DFT results

1. ZrSi (P63/mmc), +1.6% biaxial strain in the (0001) plane, other dimensions held: PBEsol (remark: doubtful: the k-mesh, or the interpolation on it, may be too coarse) near-Fermi-level density of states (DOS, window half-width ≈ 0.2 eV) 0.363 states/eV per atom, mean Fermi speed 4.044 10⁵ m/s
2. B<sub>4</sub>N<sub>2</sub>AsP (P1): r2SCAN+rVV10 near-Fermi-level density of states (DOS, window half-width ≈ 0.2 eV) 0.120 states/eV per atom
3. Fe<sub>2</sub>Pt<sub>2</sub>Co<sub>3</sub> (I4/mmm): PBEsol near-Fermi-level density of states (DOS, window half-width ≈ 0.2 eV) 1.058 states/eV per atom, spin polarisation near the Fermi level -67.85 %, maximum spin magnetic moment on a single atom 2.790 Bohr magnetons
4. CdCuO<sub>2</sub> (P4/mmm): LDA near-Fermi-level density of states (DOS, window half-width ≈ 0.2 eV) 0.197 states/eV per atom, mean Fermi speed 6.049 10⁵ m/s
5. W<sub>4</sub>BSe (I-4m2): PBE near-Fermi-level density of states (DOS, window half-width ≈ 0.2 eV) 0.794 states/eV per atom
6. Ni3AuCu2Sn2 (Pm): PBEsol near-Fermi-level density of states (DOS, window half-width ≈ 0.2 eV) 0.523 states/eV per atom
7. TiSi (Cmmm): LDA near-Fermi-level density of states (DOS, window half-width ≈ 0.2 eV) 0.597 states/eV per atom
8. Nb<sub>2</sub>SnC MAX phase (P6<sub>3</sub>/mmc): PBE near-Fermi-level density of states (DOS, window half-width ≈ 0.2 eV) 0.450 states/eV per atom
9. K<sub>2</sub>HfMoS<sub>6</sub> (P4/mmm), at 6 GPa: LAK (remark: doubtful) near-Fermi-level density of states (DOS, window half-width ≈ 0.2 eV) 0.372 states/eV per atom
10. MoMnNi2 (P4/mmm): r2SCAN (remark: not the ground state) near-Fermi-level density of states (DOS, window half-width ≈ 0.2 eV) 0.679 states/eV per atom, spin polarisation near the Fermi level -17.37 %, maximum spin magnetic moment on a single atom 3.849 Bohr magnetons
11. La2NiZnSb4 (P-4m2): AM05 near-Fermi-level density of states (DOS, window half-width ≈ 0.2 eV) 0.339 states/eV per atom
12. B20 MnSi (P2<sub>1</sub>3): LDA near-Fermi-level density of states (DOS, window half-width ≈ 0.2 eV) 0.660 states/eV per atom, spin polarisation near the Fermi level -40.95 %, maximum spin magnetic moment on a single atom 1.050 Bohr magnetons; vs measured: ordered moment = 0.4 μB (cubic B20, for Mn, 0 K)